Within r2SCAN meta-GGA, Al11Mn4 (#2) (remark: without LO-TO splitting) is found to have a highest zone-center phonon of 431 cm-1.
AuAgF4 (#70) was studied in r2SCAN meta-GGA (remark: without LO-TO splitting), where its highest zone-center phonon equals 549 cm-1.
VO2F (#62) was studied in r2SCAN+rVV10 (remark: without LO-TO splitting), where its highest zone-center phonon equals 1052 cm-1.
CoSr4SbO8 (#65) was studied in r2SCAN+U (remark: has imaginary modes; without LO-TO splitting), where its highest zone-center phonon equals 763 cm-1.
Within r2SCAN meta-GGA, AgGeTaO5 (C2/c) (remark: without LO-TO splitting) is found to have a highest zone-center phonon of 942 cm-1.
Within r2SCAN+U, WAlO4 (#12) (remark: without LO-TO splitting) is found to have a highest zone-center phonon of 895 cm-1.
Ba3ZnO4 (R-3c) was studied in r2SCAN meta-GGA (remark: without LO-TO splitting), where its highest zone-center phonon equals 579 cm-1.
Within r2SCAN meta-GGA, chalcopyrite MgSiAs2 (remark: without LO-TO splitting) is found to have a highest zone-center phonon of 392 cm-1.
AuYbSb (#186) was studied in r2SCAN meta-GGA (remark: without LO-TO splitting), where its highest zone-center phonon equals 139 cm-1.
Within r2SCAN meta-GGA, Be2SeS (P-4m2) (remark: without LO-TO splitting) is found to have a highest zone-center phonon of 635 cm-1.
Within r2SCAN meta-GGA, Ti2BaO5 (#12) (remark: has imaginary modes; without LO-TO splitting) is found to have a highest zone-center phonon of 888 cm-1. When Ti2BaO5 (C2) is measured, the highest zone-centre phonon is 881.5 cm⁻¹ (confocal Raman).
Mg2Ge2As3P (C2) was studied in r2SCAN meta-GGA (remark: without LO-TO splitting), where its highest zone-center phonon equals 363 cm-1.